As measured, MgO (Fm-3m) has a volume of 9.31 Å³/atom (296 K, diffraction). AFQMC predicts that MgO [Pm-3m] has a V/N of 9 A^3/atom. DFT (PBEsol) gives TaTi4Al5 [P4/mmm] (remark: without LO-TO splitting) a highest Γ-point phonon frequency of 318 1/cm. Experiment gives NH4I (Fm-3m) a refractive index of 1.703 (at 589 nm, 293 K). r2SCAN meta-GGA gives NH4I [Imm2] a lowest optical phonon frequency at Γ (imaginary shown as negative) of -111.0 1/cm, a relative permittivity ε_r (electronic contribution, averaged over directions) of 2.784 and an orientationally averaged refractive index in the long-wavelength limit of 1.669. r²SCAN+D3(BJ) predicts that Sn3GeS2Se6 [P3m1] (ε_biax = +1.6% in the (0001) plane) has a lowest optical phonon frequency at Γ (imaginary shown as negative) of 16.24 1/cm. DFT-LDA gives InYCu4 [F-43m] a V/N of 15 A^3/atom. r2SCAN meta-GGA gives HfTiGe2 [R-3m] a unit cell dimension a of 3.761 angstrom, a length of lattice vector c of 18.19 angstrom, a ρ of 8.305 g/cm³ and an avg. NN distance r_NN of 2.625 angstrom. DFT (PBEsol) gives TaNbPt2Au8 [C2/m] a V/N of 17 A^3/atom. MACE-MPA-0 (machine-learned potential) gives Nb6CN2 [P-31m] a Voigt–Reuss–Hill shear modulus of 74.98 GPa, a polycrystalline Young's modulus (Hill) of 204.8 GPa, an elastic modulus C11 of 362.2 GPa, an elastic modulus C12 of 189.5 GPa, an elastic modulus C13 of 208.9 GPa and an elastic modulus C33 of 345.7 GPa.